Li2CdPb (F-43m): theory against experiment

### Lattice constant a
| source | value | notes |
|---|---|---|
| r²SCAN | 6.907 Å | calculated |
| measured | 6.837 Å | diffraction |

### Volume
| source | value | notes |
|---|---|---|
| r²SCAN | 20.68 Å³/atom | calculated |
| PBE+D3(BJ) | 20.07 Å³/atom | calculated |
| revPBE | 22.32 Å³/atom | calculated |
| LAK | 22.37 Å³/atom | calculated |
| GGA-PBEsol | 20.16 Å³/atom | calculated |
| PET-OMat-S (machine-learned potential) | 21.51 Å³/atom | calculated |
| measured | 19.97 Å³/atom | diffraction |